DFT results

crystal; symmetry; system; functional; remark; result; lab value
AlPSiS; P3m1; -; rev-vdW-DF2; -; "elastic constant C13 12.42 GPa; elastic constant C33 32.08 GPa; elastic constant C44 8.84 GPa; Poisson's ratio (Hill average) 0.243"; -
Pt4Ag3Sn; I4/mmm; -1.2% biaxial strain in the (110) plane; DFT (r2SCAN); -; volume 16.3 Å³/atom; -
FePd2Zn; I4/mmm; spins up-down-up-down; rVV10; -; "density of states within about 0.4 eV of the Fermi level 1.012 states/eV per atom; largest spin moment on one atom 2.991 μB; energy relative to the parallel start 148.3 meV per Fe atom"; -
CoFeV₁₀; No. 139; -; DFT (r2SCAN); doubtful; net moment 0.04 μB/atom; -
C₆H₂F₄O₂; No. 14; (010) biaxial strain, ε = +1%; HSE06+D3(BJ); -; calculated band gap 4.34 eV; -
Pb₄CdSSe₄; No. 87; -; PET-MAD-S 1.6 (machine-learned potential); without LO-TO splitting; top optical phonon 188 cm-1; -
Mn₃PdPt₂; No. 156; -; WC; "not the ground state; doubtful: it includes the strain energy of another functional's geometry"; energy of formation 0.06 eV/atom; -
HgScMg₂; No. 139; -; r2SCAN+rVV10; -; density of states within about 0.2 eV of the Fermi level 0.367 states/eV per atom; -
Pd₃Se₂; No. 155; -; DFT-PBEsol; -; lowest optical phonon at the zone centre (negative if imaginary) 120.9 cm⁻¹; -
CuPt₂Sc; No. 123; -; PET-OMAD-S (machine-learned potential); -; "elastic constant C44 94.35 GPa; Poisson's ratio (Hill average) 0.298; longitudinal speed of sound in a polycrystal 4.533 km/s; transverse speed of sound in a polycrystal 2.433 km/s; elastic Debye temperature 329.6 K"; -
FeYSi; No. 62; -; WC; doubtful: it includes the strain energy of another functional's geometry; energy of formation -0.64 eV/atom; -
BaCeGe2; Cmcm; -; HSE12s; -; net moment 0.41 μB/atom; -
Ta₄Zr; No. 69; -; DFT (r2SCAN); -; density of states within about 0.2 eV of the Fermi level 1.387 states/eV per atom; -
YSn2; Cmcm; -; DFT (r2SCAN); -; energy of formation -0.65 eV/atom; formation enthalpy = -195 kJ/mol (give or take 0.043, at room temperature, by calorimetry)
CaTaO2; C2/m; -; RPA@r2SCAN; -; energy of formation -2.18 eV/atom; -
AgSb₂Br₁₂; No. 2; (001) biaxial strain, ε = -1.2%; rVV10; -; volume 30.4 Å³/atom; -
LaLu2TaO7; Cmcm; -0.75% biaxial strain in the (001) plane; SevenNet-0+D3(BJ) (machine-learned potential); -; volume 13.1 Å³/atom; -
C₁₂H₈AgN₅Se₃; No. 5; -; DFT (LDA); doubtful: it includes the strain energy of another functional's geometry; energy of formation 0.23 eV/atom; -
NiOsSc₂; No. 123; -; HSEsol; -; volume 15.7 Å³/atom; -
NiPt₃Fe₄; No. 47; -; EAM (force field); -; volume 12.3 Å³/atom; -
ordered InTe₀.₅Se₀.₅; No. 187; P6̄m2 configuration, 0% heteroatomic pairs; r2SCAN+D3(BJ); -; "hole mass (harmonic mean over directions) 0.182 m_e; energy relative to the P-6m2 order with 33% unlike pairs -0.209 meV/atom"; -
Sn₃Cu₇Co₂; No. 44; -; DFT (r2SCAN); -; energy of formation 0.13 eV/atom; -
ordered Mg₂Ir₂GaSi₀.₅Ge₀.₅; No. 107; -; DFT-PBEsol; -; volume 17.0 Å³/atom; -
Pb₃Mg₂S₃Se₂; No. 44; at a pressure of 6 GPa; hybrid DFT (HSE06); -; "longest distance from Se to its first shell of neighbours 2.912 Å; change in volume -8.482 %"; -